First-principles data

trigonal Sr₃NiFe₂O₉ (P3̄m1) by r2SCAN => mean spins with what they induce (Fe) 4.05 μB
orthorhombic C₇H₅CuN₃O₂ (Pnma) by r²SCAN+rVV10 => mean spins with what they induce (Cu) 1 μB
Y5Sb4Te (Immm) by r²SCAN+rVV10 => bulk modulus 66 GPa
triclinic C₁₆H₁₃IN₂O (P1̄) by r²SCAN+rVV10 => mean Bader basin volume (C) 9.9 Å³, mean Bader basin volume (H) 6.0 Å³, mean Bader basin volume (O) 14.9 Å³, mean Bader basin volume (N) 13.1 Å³, mean Bader basin volume (I) 46.8 Å³
NaBiHgCl6 (P-31c) by r²SCAN+rVV10 => band centre from the valence band top (filled shells, Cl 3p) -1.57 eV
Sr5Si3 (I4/mcm) by r2SCAN => states at the Fermi level per eV per atom of its element (Sr 4d) 0.20, states at the Fermi level per eV per atom of its element (Si 3p) 0.39
orthorhombic Ag₄AuZn₈ (Pmm2) by r2SCAN => absorption of a small sphere in water (400 to 700 nm) 10 μm²/μm³, absorption of a small sphere in water (700 to 1350 nm) 2.8 μm²/μm³
orthorhombic RbNa₂AgBr₄ (Cmcm) by r²SCAN+rVV10 => calculated band gap 3.4 eV
orthorhombic Mg₅TiO₄(BO₃)₂ (Pmc2₁) by r²SCAN+SOC => valence spin splitting 0.00 meV, conduction spin splitting 1 meV
Mg4HfPd5 (P4/mmm) by r2SCAN => width of hyperbolic range 0.00 eV, mean interband ε2 from 800 to 2500 nm 25
tetragonal Rh₂TiSn (I4/mmm) by r2SCAN => bulk modulus 203 GPa
monoclinic CeNpAsO (P2₁) by r²SCAN+rVV10 => resistivity times mean free path along worst axis 88.1 ×10⁻¹⁶ Ω m², spin polarisation of current 8 %
monoclinic TlThF₅ (P2₁/c) by r2SCAN => elastic constant (C11) 40.4 GPa, elastic constant (C12) 24.1 GPa, elastic constant (C13) 42.8 GPa, elastic constant (C22) 93.3 GPa, elastic constant (C23) 52.7 GPa, elastic constant (C33) 119 GPa
HfZr2In3 (Cmmm) by r2SCAN => permittivity at 633 nm (ε1) 3.2, permittivity at 633 nm (ε2) 18
orthorhombic Rb₅Au₃O₂ (Pbam) by r²SCAN+rVV10 shifted to the HSE06 gap => refractive index at 589 nm (along a) 2.18, refractive index at 589 nm (along b) 2.18, refractive index at 589 nm (along c) 2.13
orthorhombic Ca₃Zn₉Ga₂ (Immm) by r2SCAN => volume 18 Å³/atom
orthorhombic CaGaGe (Imm2) by r2SCAN => nearest neighbours (Ga–Ge) 2.46 Å, nearest neighbours (Ca–Ga) 3.06 Å
triclinic SrCaV(PO₄)₂ (P1̄) by r²SCAN+U => bulk over shear modulus 1.99, longitudinal sound speed 6.06 km/s, transverse sound speed 3.32 km/s, mean sound speed 3.71 km/s, Debye temperature 473 K, minimum lattice thermal conductivity 1.3 W/(m K)
tetragonal Ba₂CaPt₄Sn₃ (P4̄m2) by r2SCAN => density 9.66 g/cm³
Ti2V2O7 (P1) by r²SCAN+U => electrons per atom (filled shells, Ti 3d) 1.9, band centre from the valence band top (filled shells, Ti 3d) -5.59 eV, electrons per atom (filled shells, V 3d) 3.2, band centre from the valence band top (filled shells, V 3d) -2.64 eV, electrons per atom (filled shells, O 2p) 4.9, band centre from the valence band top (filled shells, O 2p) -4.99 eV
ScMo2O6 (P21) by r²SCAN+U => mean electron mass 2.40 m_e
K5ReO6 (C2/m) by r2SCAN => electron density of states mass 3.1 m_e, effective density of conduction states at 300 K 1.3e+20 per cm³, distance to the next conduction band 0.10 eV, hole mass 11 m_e, hole density of states mass 21 m_e, effective density of valence states at 300 K 2.4e+21 per cm³
rhombohedral YAgTe₂ (R3̄m) by r²SCAN+SOC => r2SCAN gap with the coupling 0.98 eV
hexagonal RbCd(CO₃)F (P6̄m2) by HSE06 => calculated band gap 3.6 eV; vs lab value: optical gap = 5.05 eV (powder, diffuse reflectance)
tetragonal K₂NaO(NO₂) (I4cm) by r2SCAN => nearest neighbours (N–O) 1.26 Å, nearest neighbours (Na–O) 2.24 Å, nearest neighbours (K–O) 2.65 Å
TiV4W5 (P4/mmm) by r2SCAN => elastic constant (C11) 343 GPa, elastic constant (C12) 200 GPa, elastic constant (C13) 188 GPa, elastic constant (C33) 341 GPa, elastic constant (C44) 40.3 GPa, elastic constant (C66) 36.6 GPa
tetragonal Rb₂Cu(O₂)Cl₄ (I4/mmm) by r²SCAN+rVV10 shifted to the HSE06 gap => refractive index at 589 nm (across c) 1.70, refractive index at 589 nm (along c) 1.59
tetragonal ScNbGa (P4/nmm) by r2SCAN (remark: elastically unstable) => density 5.93 g/cm³
orthorhombic C₁₂H₈Br₂O (Ccc2) by HSE06 => calculated least direct gap 4.24 eV, calculated band gap with spin-orbit coupling 4.19 eV
orthorhombic Cs₅Am₂S₄ICl₈ (Immm) by r²SCAN+rVV10 => mean Bader charge (Cs) 0.86 e, mean Bader charge (Am) 1.93 e, mean Bader charge (S) -0.37 e, mean Bader charge (I) -0.79 e, mean Bader charge (Cl) -0.73 e
Ca2VN3 (C2/c) by r2SCAN => energy of formation -1.4 eV/atom
tetragonal AuPb₂ (I4/mcm) by r2SCAN => absorption of a small sphere in water (400 to 700 nm) 10 μm²/μm³, absorption of a small sphere in water (700 to 1350 nm) 3.2 μm²/μm³